[rev-vdW-DF2] β-As2Te3, zirconium replacing tellurium (6-fold site), 1-in-21 replacement: computed energy separation between the highest filled and lowest empty states = 0.000 eV
[r2SCAN] ordered Ga0.5Al0.5P0.75Sb0.25 (space group Pm, No. 6), zinc replacing gallium (next to 3 P and 1 Sb), 1-in-8 replacement: energy of substitution = 0.57 eV
[vdW-DF3-opt2] Rh3Cu (space group I4/mmm, No. 139), silver replacing copper, doped with 10% silver: average DOS within approximately ±0.4 eV of the Fermi level = 1.490 states/eV per atom
[PBEsol+D3] MgCu2SnSe4 (space group I-42m, No. 121), neutral vacancy on the tin sublattice, 32 atoms/cell (remark: doubtful: the moment doesn't fit the electron count, so bands are partly filled on this k-mesh): total magnetic moment per cell = 0.745 μB, highest spin moment of any atom = 0.054 μB
[LDA] Ca3Mg8La (space group R3m, No. 160), copper replacing magnesium (site 1 of 4), 1-in-32 replacement: average DOS within approximately ±0.4 eV of the Fermi level = 0.706 states/eV per atom
[LAK] Rb2PdF5 (space group P4/mmm), Br substituting for F (6-fold site), 1 in 20 (remark: doubtful: it includes the strain energy of another functional's geometry): energy of substitution = 2.81 eV
[HSE06] Sc5Sb3S (space group P63/mcm, No. 193), indium replacing scandium (8-fold site), doped with 5% indium: average DOS within approximately ±0.4 eV of the Fermi level = 0.529 states/eV per atom
[PBEsol] MgIrP(100) surface (space group Pnma, No. 62), 9.5 Å thick film: surface energy γ = 1.43 J/m2
[HSE06] Sr2ScZrO6 (space group P21/c), (010) surface, 5.8 Å film (remark: doubtful: it includes the strain energy of another functional's geometry): surface energy γ = 1.03 J/m2
[SevenNet-0 (machine-learned potential)] VMo2TaS8 (space group P-6m2, No. 187), neutral vacancy on the sulfur sublattice (site 1 of 4), 36-atom supercell, referenced to the pure elements (remark: doubtful: it includes the strain energy of another functional's geometry): energy of formation = 2.40 eV
[r2SCAN] AlIn3P4 (space group Cmce): In–neighbour distance averaged over the 6 closest atoms = 2.752 Å
[PBEsol] CaPd6Cu6 (space group C2/m, No. 12): average DOS within approximately ±0.4 eV of the Fermi level = 0.402 states/eV per atom
[r2SCAN] ZrCoGe (space group P4/nmm), (100) surface, 9.5 Å film: work function φ = 3.79 eV
[PBEsol] RbInMo2O8 (space group P-3m1, No. 164), fluorine replacing oxygen (1-fold site), 1-in-24 replacement: total magnetic moment per cell = 1 μB
[r2SCAN] Y4Mg6SiGe3 (space group P1): calculated density = 3.943 g/cm³, ⟨dNN⟩ = 2.755 Å, lattice parameter a = 5.704 Å, unit cell dimension b = 8.242 Å, unit-cell parameter c = 8.244 Å, mean Si NN distance = 2.482 Å
[HLE17] Cs3ZnH5 (space group I4/mcm, No. 140): computed widest DOS gap near the Fermi level EF = 4.285 eV, computed energy separation between the highest filled and lowest empty states = 4.285 eV
[r2SCAN] CsKO2 (space group C2/c): lattice parameter a = 7.212 Å, unit cell dimension b = 7.386 Å, unit-cell parameter c = 6.939 Å
[r2SCAN+rVV10] CoVO4 (space group C2/m), (100) surface, 11.0 Å film: E_vac − E_VBM = 8.23 eV
[r2SCAN] Hf6CN5(100) surface (space group C2/m, No. 12), 6.8 Å thick film (remark: doubtful: it includes the strain energy of another functional's geometry): surface energy γ = 1.53 J/m2
[PBEsol] Sc3Se (space group Pnma, No. 62): average DOS within approximately ±0.4 eV of the Fermi level = 1.063 states/eV per atom
[PBEsol] 6H-perovskite Ba3CaRu2O9, fluorine replacing oxygen (next to 1 Ru), 1-in-18 replacement (remark: not the ground state): energy of substitution = -1.39 eV
[r2SCAN] Mg3Ru2PtSn3 (space group P-62m): cell volume per atom = 17.7 Å3/atom
[GW (G0W0 from PBEsol)] La2CrO6(001) surface (space group C2/c, No. 15), 4.0 Å thick film: computed minimum direct band gap = 6.083 eV [measured: bulk La2CrO6 (C2/c): band gap 2.39 eV (powder, diffuse reflectance absorption edge)]
[PBEsol] ScZr2In3 (space group Cmmm) (remark: without LO-TO splitting): maximum zone-center phonon frequency (no LO-TO splitting) = 221 1/cm
[HSE06] Cd2ZnSe3(11-20) surface (space group P3m1, No. 156), 4.2 Å thick film: computed minimum direct band gap = 2.928 eV [measured: bulk Cd2ZnSe3 (alloy, P63mc): band gap 1.99 eV (295 K, photoluminescence)]
[HISS] SrCo2Ga2(100) surface (space group I4/mmm, No. 139), 8.3 Å thick film: computed VBM–CBM gap = 0.00 eV
[BEEF-vdW] Zr2Nb2BiSb (space group Cmcm): computed VBM–CBM gap = 0.00 eV
[HSE06] Co3NiO8 (space group R-3m, No. 166): average DOS within approximately ±0.4 eV of the Fermi level = 0.000 states/eV per atom, highest spin moment of any atom = 1.067 μB
[rVV10] Ni3GaTe2 (space group P63/mmc), sheet, 2 layers: average DOS within approximately ±0.2 eV of the Fermi level = 0.689 states/eV per atom
[r2SCAN] Au3Ge (space group P63/mmc): computed VBM–CBM gap = 0.00 eV
[HISS] Mg3Ga(11-20) surface (space group P-6m2, No. 187), 7.9 Å thick film: work function φ = 3.56 eV
[HSE06] GaAlNAs(110) surface (space group P2221, No. 17), 7.1 Å thick film (remark: doubtful: it includes the strain energy of another functional's geometry): surface energy γ = 0.28 J/m2